In experiments on unstrained Zn2PN3 (Cmc21), the band gap is 3.8 eV (powder, 295 K, diffuse reflectance). We ran HSE06 on wurtzite-derived Zn2PN3 (+2% biaxial strain in the (010) plane) and found that its calculated E_gap is 3.92 eV.
We ran HSE06 on ZrPtGa (P63/mmc) and found that its calculated E_gap is 0.00 eV.
In the lab, unstrained InPO4 (orthorhombic, Cmcm) shows a band gap of 4.5 eV. When InPO4 (Cmmm, No. 65) (+3.6% shear strain between [010] and [100]) is calculated with M06, the calculated E_gap is 3.64 eV.
When Cu4SiGeS6 (Cm, No. 8) (on the lattice of Cu4SiGeSe6) is calculated with TASK, the calculated E_gap is 0.00 eV.
We ran HSE06+D3(BJ) on tetragonal SiS2 and found that its calculated E_gap is 4.05 eV.
When Al2TeS4 (C2/m) is calculated with HSE06+D3, the calculated E_gap is 2.50 eV.
We ran vdW-DF3-opt2 on In2GaAlN4 (R3m, No. 160) and found that its calculated E_gap is 0.45 eV.
As measured, unstrained Ag2ZnSiS4 (monoclinic, Pc) has a band gap of 3.28 eV (direct). We ran HISS on Ag2ZnSiS4 (I-4) (+1.6% uniaxial strain along [110], other dimensions held) and found that its calculated E_gap is 3.37 eV.
We ran r2SCANh+SOC on Pb2Zn5S5Te2 (R3m, No. 160) (on the lattice of Cd2Zn5S5Te2) and found that its calculated E_gap is 0.89 eV.
We ran HSE06 on CaGaN (P4/mmm, No. 123) and found that its calculated E_gap is 0.00 eV.
We ran HSE06 on TiPt2 (I4/mmm, No. 139) and found that its calculated E_gap is 0.00 eV.
When ordered Sn0.25Ge1.75Pb (P3m1, No. 156) is calculated with HISS, the calculated E_gap is 0.00 eV.
Experiment gives WO3 (P21/c) a band gap of 2.8 eV (approximate). When monoclinic WO3 (P2_1/c, No. 14) is calculated with r2SCAN0+SOC (remark: doubtful: this method may have relaxed the cell to another structure than the given one), the calculated E_gap is 3.89 eV.
Experiment gives Sn0.125Ge0.875 (alloy, Fd-3m) a band gap of 0.46 eV (film, 295 K, photoluminescence peak). When ordered Sn0.125Ge0.875 (P3m1, No. 156) is calculated with HISS+SOC (remark: doubtful: so small a gap may close between the k-points), the calculated E_gap is 0.07 eV.
When Mg2Zn4SeTe5 (P3m1, No. 156) is calculated with HSEsol, the calculated E_gap is 1.58 eV.
When Ca6ZrSe8 (Fm-3m, No. 225) (-2.25% biaxial strain in the (001) plane, other dimensions held) is calculated with HSE06, the calculated E_gap is 2.45 eV.
We ran r²SCAN on Ga5AlN4Sb2 (P3m1, No. 156) and found that its calculated E_gap is 0.00 eV.
Experiment gives unstrained WS2 (P63/mmc) a band gap of 1.4 eV (bulk, indirect). We ran MN12-SX on 2H-WS2 (P63/mmc) (+2.25% shear strain between [0001] and [1-100]) and found that its calculated E_gap is 1.61 eV.
We ran r2SCAN+D3(BJ) on GeCu2O4 (C2/c) (+1.2% uniaxial strain along [100]) and found that its calculated E_gap is 0.93 eV.
Measurements on MgSiP2 (chalcopyrite, I-42d) find a band gap of 2.03 eV (298 K, pseudodirect, E perpendicular to c, photoconductivity). We ran HSE06 on MgSiP2 (Cm, No. 8) and found that its calculated E_gap is 0.96 eV.
When MgCuAl (Imma) (at 5 GPa) is calculated with PBEsol, the calculated E_gap is 0.00 eV.
We ran HISS on Sr2Cd4AlInSi2 (C2, No. 5) (at 1.5 GPa) and found that its calculated E_gap is 0.00 eV.
When TiOsIrAl (F-43m, No. 216) is calculated with sX-LDA, the calculated E_gap is 0.61 eV.
When CdAs2PbO6 (R3, No. 146) (on the lattice of CdSb2PbO6) is calculated with LAK, the calculated E_gap is 1.24 eV.